L12 Fe3Ga in Pm-3m / PBEsol / cell parameter a: 3.618 Å / D_calc: 8.320 g cm⁻³ / avg. NN distance r_NN: 2.558 Å [experiment: a = 3.679 Å (diffraction)]